* wurtzite GaN: rSCAN calculated bandgap energy 2.12 eV [measured: band gap = 3.39 eV (wurtzite, 298 K)]
* TlSe-type TlInS2: HSE calculated bandgap energy 1.49 eV [measured: TlInS2 (layered, C2/c): band gap = 2.28 eV (fundamental absorption edge)]
* ordered GaP0.5Sb0.5 (R3m), at 8 GPa: HSE03 calculated bandgap energy 0.28 eV
* Th2Ag (I4/mcm), on the lattice of Th2In: r²SCAN calculated bandgap energy 0.00 eV [measured: unstrained Th2Ag (I4/mcm): band gap = 0 eV (a metal, no gap)]
* GeSiCSn (Cm), +3% biaxial strain in the (001) plane: LDA calculated bandgap energy 0.00 eV
* Ga3Ni3P4Cl4 (Imm2): GGA-PBE calculated bandgap energy 0.00 eV
* WVO4 (Cmmm), +2% biaxial strain in the (001) plane, other dimensions held: r2SCAN+rVV10 calculated bandgap energy 0.00 eV
* CuAu-ordered AlGaAs2 (P-4m2), -1.5% biaxial strain in the (110) plane: r²SCAN calculated bandgap energy 1.45 eV
* Cd3Ga2SnO8 (Cm): LDA calculated bandgap energy 0.29 eV
* TiSeTe, atomically thin sheet: HSE03 calculated bandgap energy 0.00 eV
* Ni2OS (P-6m2), at 10 GPa: GGA-PBE calculated bandgap energy 0.00 eV
* Mn4S2TeSe (P-6m2): AM05 (remark: not the ground state) calculated bandgap energy 0.00 eV
* GeSi5 (C2/m): HSE06@PBE calculated bandgap energy 0.89 eV
* NiSe (Fm-3m): rSCAN calculated bandgap energy 0.00 eV
* Ga4Br7 (R-3m): HSE06@PBE calculated bandgap energy 2.87 eV
* TiPt3Se8 (C2/m), +2.4% biaxial strain in the (100) plane, other dimensions held: r2SCAN+D3(BJ) calculated bandgap energy 0.00 eV
* HfPtS4 (P2/m), +0.8% uniaxial strain along [001]: LDA calculated bandgap energy 0.56 eV
* Al6PAs5 (P3m1): PBEsol+D3(BJ) calculated bandgap energy 1.28 eV
* Na2TiO3 (C2/c), +1% uniaxial strain along [001]: r2SCAN0 calculated bandgap energy 6.10 eV
* CaSc2ZrO6 (P21/c): GGA-PBEsol calculated bandgap energy 3.22 eV
* InSe, sheet: r²SCAN calculated bandgap energy 1.97 eV
* Ba2CaWO6 (I4/m): LAK calculated bandgap energy 3.42 eV [measured: optical gap = 3.6 eV (at room temperature, from the onset of optical absorption)]
* In2AlAs3 (P3m1), on the lattice of In2AlSb3: B3LYP (remark: doubtful: the k-mesh, or the interpolation on it, may be too coarse) calculated bandgap energy 0.66 eV
* SiC (P3m1): GW (G0W0 from PBE) calculated bandgap energy 2.59 eV [measured: SiC (4H polytype, P63mc): band gap = 3.26 eV]
* wurtzite SnC (P63mc): HSE06@PBE calculated bandgap energy 1.73 eV
* LiLu4ScS8 (F-43m), on the lattice of LiLu4AlS8: GGA-PBEsol calculated bandgap energy 1.76 eV
* InGaN2 (P3m1): PBE0 calculated bandgap energy 2.11 eV [measured: In0.5Ga0.5N (alloy, wurtzite, P63mc): band gap = 1.75 eV (film, 295 K, optical absorption)]
* kyanite (Al2SiO5), +1.5% uniaxial strain along [001]: SCAN calculated bandgap energy 6.46 eV [measured: unstrained Al2SiO5 (kyanite, P-1): band gap = 9.4 eV (300 K, normal-incidence specular reflectance)]
* tetragonal BaTiO3 (P4mm): GW (G0W0 from PBE) calculated bandgap energy 3.36 eV [measured: band gap = 3.3 eV (tetragonal)]
* Sn2GeTe3 (P-3m1), +1% biaxial strain in the (0001) plane: GGA-PBE calculated bandgap energy 0.00 eV
* Ti2NbMoN4 (P3m1), -0.5% uniaxial strain along [1-100]: TPSS calculated bandgap energy 0.00 eV
* Rb2Y2S3O (Pm): r²SCAN calculated bandgap energy 2.67 eV